Calculated properties

Task: estimate the Boltzmann equation in PET-OMat, on a structure that the potential relaxed and DFT didn't result for NiHgO2 in R-3m (temperature: 300).
Answer: mean phonon thermal conductivity κph at room temperature from the Peierls-Boltzmann equation with a learned interatomic potential 18.71 W/mK, maximum directional lattice thermal conductivity κ_lat at room temperature (BTE with MLIP force constants) 28.23 W/mK, lattice thermal conductivity along the least conductive direction at room temperature (BTE, machine-learned potential) 13.95 W/mK, κL anisotropy (max/min) at room temperature from the phonon BTE with an ML potential 2.02, directionally averaged lattice thermal conductivity κL of the isotopically pure crystal at room temperature from the phonon BTE with an ML potential 19.15 W/mK and MLIP-BTE average phonon linewidth normalized by frequency at room temperature 1.61 %

Task: estimate the phonons alone in r²SCAN, at 300 K result for Rh3Li2As in P-3m1.
Answer: electron λ_mfp (300 K, r2SCAN) 13.2 nm

Task: estimate the GW (G₀W₀@r²SCAN) result for delafossite AgScO2 in R-3m (start: r²SCAN).
Answer: theoretical VBM–CBM gap 3.70 eV
Experimentally, it has an optical gap of 3.8 eV (powder, diffuse reflectance).

Q: What does DFT-r2SCAN give for Nb2TaB3O12 in I4_1/amd (temperature: 300)?
A: The c-axis lattice thermal conductivity at room temperature from the Boltzmann transport equation with r2SCAN is 35.43 W/mK.

Task: estimate the r²SCAN+rVV10 result for Sn4Ru3Sb3 in Im-3m.
Answer: total magnetic moment per atom 0.00 μB/atom

Task: estimate the BEEF-vdW result for Ag3NdAs in Cmme (remark: 4f moments left out).
Answer: total magnetic moment per atom 0.00 μB/atom

Task: estimate the r²SCAN+rVV10 result for AgAl2AsTe2 in I-4m2.
Answer: average volume per atom 27.6 Å3/atom

Q: What does DFT-r2SCAN give for the (0001) facet of Ni2In-type CoMnSi?
A: The E_surf is 1.48 J/m^2.

Q: What does DFT-r2SCAN give for the (110) facet of W-phase Zn2MgY?
A: The WF is 3.94 eV.

Task: estimate the DFT-r2SCAN result for V3Bi2K3O12 in C2/c.
Answer: ε_elec from r2SCAN 3.86

Task: estimate the HSE06, on the structure from r²SCAN+U, of the electrons alone, at long wavelengths result for SrCu2O3 in Cmmm.
Answer: optical anisotropy Δn 0.593 and refr. index 2.146

Q: What does r²SCAN, of the electrons alone, at long wavelengths give for Ge3SiS8 in P-4?
A: The optical anisotropy Δn is 0.045 and the refr. index is 2.286.